Calculated properties

PtKB [Cmce] was studied in r2SCAN meta-GGA, where its width of the energy window where the principal components of Re ε differ in sign equals 0.34 eV, its chroma equals 15, its CIELAB lightness equals 75, its redness (a*) equals -1, its CIELAB b* equals 15 and its lowest principal plasma energy equals 1.01 eV.

LiPHF5 [P1] was studied in r2SCAN meta-GGA, where its magnetic moment equals 0.00 μB/atom.

VAgF6 [R-3] was studied in r²SCAN+rVV10, where its ρ equals 4.79 g/cm³, its energy above the convex hull of competing phases equals 9 meV/atom and its cohesive energy per atom equals 4.24 eV/atom.

AuCs2F [Pmmm] was studied in r²SCAN+rVV10, where its V/N equals 32.5 Å³/atom.

Within r²SCAN+rVV10, Ti2ZrS6 [C2/m] (no spin) is found to have a ρ of 3.42 g/cm³ and a cohesive energy per atom of 5.40 eV/atom.

Within r2SCAN meta-GGA, Be4BaAs3 [P4/mmm] is found to have a V/N of 17.4 Å³/atom.

TcRe3 [Pm-3m] was studied in time-dependent LDA, where its energy of the dominant peak in the electron energy-loss spectrum from time-dependent DFT equals 29.0 eV.

FeOCl-type ZrNCl was studied in r²SCAN+D4, where its magnetic moment equals 0.00 μB/atom.

Ni4Be3Si3 [P3m1] was studied in r2SCAN meta-GGA, where its ρ equals 5.29 g/cm³, its energy above the convex hull of competing phases equals 9 meV/atom, its cohesive energy per atom equals 4.84 eV/atom and its electronic density of states at the Fermi level N(E_F) equals 0.23 per eV per atom.

AlB2-type ScB2 [P6/mmm] was studied in phonons alone in PBEsol, at 300 K, where its electronic mean free path ℓ at T = 300 K equals 14.0 nm.

When SrNaAs (P-62m) is measured, the volume is 27.04 Å³/atom (diffraction). Within r²SCAN+rVV10, SrNaAs [P-62m] is found to have a V/N of 26.7 Å³/atom.

Au3Li [Pm-3m] was studied in r2SCAN meta-GGA, where its ρ equals 15.23 g/cm³, its energy above the convex hull of competing phases equals -25 meV/atom, its cohesive energy per atom equals 3.33 eV/atom and its electronic density of states at the Fermi level N(E_F) equals 0.29 per eV per atom.

Within DD-r²SCANH with spin-orbit coupling, BaPb4S5 [I4/m] is found to have a minimum direct energy gap less the fundamental gap with the dielectric-dependent hybrid DD-r²SCANH of 0.02 eV.

TlInS2-II [R-3m] was studied in r²SCAN+rVV10, where its m_h* along the heaviest direction equals 1.97 m0, its vertical energy spacing from the valence band edge to the next band below equals 1.20 eV, its smallest splitting between the lowest and next conduction bands near the conduction band minimum equals 1.40 eV, its minimum VB1–VB2 splitting over states near the VBM equals 0.98 eV and its electron DOS effective mass m*_DOS (limited) equals 0.58 m0.

Within r2SCAN meta-GGA, BeNiHf [P-6m2] (wavelength: 1064, thickness: 10) is found to have a lowest principal plasma energy of 5.14 eV, a R(1064 nm) of 80 %, a plasmonic quality factor −ε_1/ε_2 at 1064 nm of 0.96, a CIELAB lightness of 77, a redness (a*) of -2 and a CIELAB b* of 6.

Within r2SCAN meta-GGA, Na5PrW4O16 [I41/a] is found to have an elastic bulk modulus of 36 GPa, a shear modulus of 18 GPa and a Young's modulus E of 46 GPa.

Within r2SCAN meta-GGA, cubic RhLiO2 is found to have a r2SCAN high-frequency relative permittivity of 6.16.

In4Sr [Imma] was studied in r2SCAN meta-GGA, where its α_sol (flat surface) equals 22 %, its plasmonic quality factor −ε_1/ε_2 at 350 nm equals 1.33, its R(350 nm) equals 69 %, its visible light transmission (VLT) at 10 nm film thickness equals 21 % and its reflectance difference between polarizations at 350 nm equals 18 points.

Within PET-OMAD, anharmonic (SCPH), static frequency at 300 K (on a structure that the potential relaxed and DFT didn't), AgCs2F3 [Immm] (temperature: 300) is found to have a static frequency of the lowest Γ-point optical phonon at 300 K from SCPH with a machine-learned potential of 42 cm^-1.

Li3N3O8 [P1] was studied in r²SCAN+D4, where its E_form equals -1.01 eV/atom.

Within DFT (PBEsol), PtGaAl [F-43m] is found to have a magnetic moment of 0.00 μB/atom.

Hg2Li2GeSe5 [C2] was studied in r2SCAN meta-GGA, where its V/N equals 25.8 Å³/atom.

Mg7Sr2As6 [P2/m] was studied in r²SCAN+rVV10, where its E_form equals -1.02 eV/atom.

Experiment gives Mg2NF (I41/amd) a density of 3.07 g/cm³ (tetragonal, X-ray density, powder X-ray diffraction). Mg2NF [I41/amd] was studied in r2SCAN meta-GGA, where its ρ equals 3.10 g/cm³, its energy above the convex hull of competing phases equals 4 meV/atom and its cohesive energy per atom equals 4.29 eV/atom.